According to HSE06 hybrid DFT, Mg3NbAu4 (#123) (ε_biax = +2% in the (001) plane) (remark: doubtful: the k-mesh, or the interpolation on it, may be too coarse) has an electronic DOS in a window of about ±0.2 eV centered on the Fermi energy of 0.368 states/eV per atom.
At the GGA-PBEsol level, CaLaZn (#107) (-0.8% strain applied along the [100] axis) shows a volume of 29 Å3/atom.
According to EAM (force field), TaCoCu4 (#216) has a polycrystalline longitudinal sound velocity of 4.510 km s⁻¹, a transverse elastic wave velocity in the polycrystal of 2.308 km s⁻¹ and an elastic-constant Debye temperature TD of 331.0 K.
According to GGA-PBE, Y2Fe17C3 (#166) has a formation energy of -0.1 eV/atom.
According to HISS, Ru6Al4CuNi (P3m1) has an electronic DOS in a window of about ±0.4 eV centered on the Fermi energy of 0.485 states/eV per atom.
According to PBEsol+D3, BaSb3 (P21/c) (-3.6% biaxial strain in the (001) plane) has a calculated VBM–CBM gap of 0.5 eV.
According to optB86b-vdW, NiSe2 (#61) has an electronic DOS in a window of about ±0.4 eV centered on the Fermi energy of 0.650 states/eV per atom.
According to PET-OMAD-S (machine-learned potential), epsilon-TaN (#189) (sheared by +1.2% between the [1-100] and [11-20] axes) has a strain-induced change in total energy of 0.796 meV/atom and a tangential stress of 1.819 GPa.
According to GGA-PBEsol, NbCo2Pt (#123) (fixed VCo2Pt cell) has a C12 of 322.8 GPa, a C13 of 280.0 GPa, a C33 of 534.1 GPa, a C44 of 231.8 GPa, a maximum local spin moment of 0.344 μB and a Poisson's ratio (Voigt–Reuss–Hill average) of 0.287.
According to DFT-LDA, CSe2 (P42/mnm) (at 1 GPa) has an electron effective mass of 0.57 m₀.
At the r2SCAN meta-GGA level, Ni3Zn3Ga2 (#47) shows a formation energy of -0.2 eV/atom.
According to HISS+SOC, Cs2AgAuS2 (#51) (remark: doubtful: it includes the strain energy of another functional's geometry) has a relative energy vs. the P-6m2 ordering with 0% heteroatomic pairs of -1.164 meV/atom.
At the optB86b-vdW level, CoNi5 (#123) shows an electronic DOS in a window of about ±0.2 eV centered on the Fermi energy of 1.383 states/eV per atom, a spin polarization around the Fermi energy of -75.80 % and a maximum local spin moment of 1.655 μB.
At the r²SCAN+D3(BJ) level, Se (#166) shows a volume of 26 Å3/atom. When Se (P21/c) is measured, the volume is 29.81 Å³/atom (299 K, diffraction).
At the DFT-LDA level, Ni4CuIn (#216) shows an electronic DOS in a window of about ±0.2 eV centered on the Fermi energy of 0.910 states/eV per atom.
At the r2SCAN meta-GGA level, CaPtO3 (#63) (sheared by +1.5% between the [100] and [010] axes) (remark: doubtful: the differences between the cells may be largely numerical noise or rounding) shows an electron effective mass of 1.08 m₀.
According to DFT-LDA, Ca2Ni2Cu (Immm) has a volume of 17 Å3/atom.
According to r2SCAN meta-GGA, NaAgTa2N4 (P1) has a longest Na–neighbour distance in the first coordination sphere of 2.441 Å.
At the r2SCAN meta-GGA level, MgAg2GeTe4 (Ama2) shows a volume of 32 Å3/atom.
According to optB88-vdW, NbWPtCu (Pmm2) (at 8 GPa) has an electronic DOS in a window of about ±0.2 eV centered on the Fermi energy of 0.676 states/eV per atom and a mean Fermi velocity ⟨vF⟩ of 4.010 10⁵ m/s.
At the rev-vdW-DF2 level, ScGe2SbTe5 (#156) (ε_biax = -2% in the (0001) plane) shows a volume of 28 Å3/atom.
At the HSE06 hybrid DFT level, Nb2Mo5 (I4/mmm) (-0.8% uniaxial strain along [110]) shows a calculated VBM–CBM gap of 0.0 eV.
According to SevenNet-l3i5 (machine-learned potential), Hf3Pd4Si4 (#71) (remark: without LO-TO splitting) has a highest phonon wavenumber at q = 0 (without LO–TO splitting) of 389 cm^-1.
At the r2SCAN meta-GGA level, double perovskite Ba2ZnMoO6 (remark: doubtful: two programs disagree under PBEsol) shows a directional harmonic mean hole mass ⟨1/mh*⟩⁻¹ of 0.866 m₀.
According to PET-OMAD-S+D3(BJ) (machine-learned potential), WMo2S2Se4 (Cm) has a volume of 18 Å3/atom.
At the PET-OMat-S (machine-learned potential) level, Na2YScTe4 (P2/m) shows a formation energy of -1.3 eV/atom.
At the r2SCAN meta-GGA level, HfCoNiSi2 (#66) (ε_biax = +2.4% in the (001) plane) shows a volume of 14 Å3/atom.
According to SevenNet-0 (machine-learned potential), MoRh6Ga (#123) has a lowest optical-branch frequency at the BZ center (negative for an imaginary mode) of 77.80 cm^-1.
At the SevenNet-0 (machine-learned potential) level, NpAl3 (#221) (remark: not the ground state; without LO-TO splitting) shows a highest phonon wavenumber at q = 0 (without LO–TO splitting) of 214 cm^-1.
According to BEEF-vdW, La4Pt3Au (#25) has a formation energy of -1.1 eV/atom.
According to DFT-LDA, AgTlVF6 (F-43m) has a calculated VBM–CBM gap of 0.0 eV.
At the rVV10 level, C6H3F3 (#15) (at 1 GPa) shows an electron effective mass of 2.84 m₀.